rhombohedral caesium germanium bromide in R3m; optB88-vdW; volume: 35.1 Å³/atom
half-Heusler titanium nickel stannide; rev-vdW-DF2; volume: 17.2 Å³/atom; vs experimental value: volume 17.44 Å³/atom (diffraction)
cubic tin monotelluride; optB86b-vdW; volume: 32.1 Å³/atom; vs experimental value: volume 31.45 Å³/atom (diffraction)
C40 niobium disilicide in P6222; r2SCAN; volume: 14.5 Å³/atom; vs experimental value: volume 14.60 Å³/atom (diffraction)
hexagonal Ga3Sc5 in P63/mcm; BEEF-vdW; volume: 21.2 Å³/atom
Nd4InSbS9 in P43212; PBEsol; volume: 23.3 Å³/atom; vs experimental value: volume 23.53 Å³/atom (293 K, diffraction)
paramelaconite (Cu4O3); optB88-vdW; volume: 12.2 Å³/atom; vs experimental value: volume 12.09 Å³/atom (diffraction)
monoclinic CoLi3MnNiO6 in C2; PBE; volume: 8.6 Å³/atom
A15 GeV3; OFR2; volume: 13.1 Å³/atom; vs experimental value: volume 13.48 Å³/atom (diffraction)
tetragonal EuGeLi2S4 in I-42m; rVV10; volume: 20.7 Å³/atom
lawsonite (CaAl2Si2O7(OH)2·H2O) in Cmcm; rev-vdW-DF2; volume: 9.0 Å³/atom; vs experimental value: volume 8.88 Å³/atom (295 K, diffraction)
orthorhombic BaEr2CuO5 (Er-211) in Pnma; PBE; volume: 13.7 Å³/atom; vs experimental value: volume 13.53 Å³/atom (diffraction)
ThSi2-type barium digermanide; PBEsol; volume: 27.1 Å³/atom; vs experimental value: volume 27.93 Å³/atom (diffraction)
antifluorite potassium monoxide; r2SCAN; volume: 21.5 Å³/atom; vs experimental value: volume 22.22 Å³/atom (diffraction)
BaHgSe2 in Pmc21; r2SCAN+D4; volume: 31.4 Å³/atom; vs experimental value: volume 30.76 Å³/atom (153 K, diffraction)
monoclinic Rb2CO3 (dirubidium carbonate) in P21/c; PET-OMat (a learned potential that was trained on PBE), at its own relaxed structure and not DFT's; volume: 19.3 Å³/atom; vs experimental value: volume 17.97 Å³/atom (diffraction)
orthorhombic BaV2O6·H2O in P212121; PBEsol, at 300 K with vibrations, on the crystal relaxed again in that; volume: 13.7 Å³/atom
filled skutterudite CeFe4P12 in Im-3; LAK; volume: 14.1 Å³/atom
B2 InPd; RPBE; volume: 18.6 Å³/atom
demicheleite-(Br) (bismuth thiobromide); HSE06; volume: 30.6 Å³/atom; vs experimental value: volume 26.00 Å³/atom (diffraction)
CaAlSiN3 in Cc; revTPSS; volume: 11.8 Å³/atom
chromium aluminium carbide MAX phase in P63/mmc; RPBE; volume: 11.4 Å³/atom
orthorhombic Cu2RbS4V in Ama2; PBEsol; volume: 22.1 Å³/atom; vs experimental value: volume 22.71 Å³/atom (293 K, diffraction)
chalcopyrite copper indium selenide; B3LYP; volume: 26.2 Å³/atom; vs experimental value: volume 24.29 Å³/atom (diffraction)
rock-salt EuSe in Fm-3m; PBE0; volume: 30.0 Å³/atom; vs experimental value: volume 29.66 Å³/atom (diffraction)
cubic Yb (ytterbium) in Fm-3m; AM05; volume: 33.2 Å³/atom; vs experimental value: Yb (P63/mmc): volume 41.63 Å³/atom (diffraction)
Heusler Fe2MnSi; HSE06+D3; volume: 12.2 Å³/atom; vs experimental value: volume 10.92 Å³/atom (diffraction)
Rb in Im-3m; B3LYP; volume: 94.9 Å³/atom; vs experimental value: volume 88.70 Å³/atom (90 K, diffraction)
FeB-type titanium monosilicide in Pnma; OFR2; volume: 14.6 Å³/atom
Ba2In2Se5 in Pbca; r2SCAN; volume: 31.6 Å³/atom; vs experimental value: volume 30.57 Å³/atom (diffraction)
beta-lithium metagallate; PBE0; volume: 10.8 Å³/atom; vs experimental value: volume 10.75 Å³/atom (diffraction)
dysprosium gallium garnet (DyGG); revPBE; volume: 12.2 Å³/atom; vs experimental value: volume 11.65 Å³/atom (300 K, diffraction)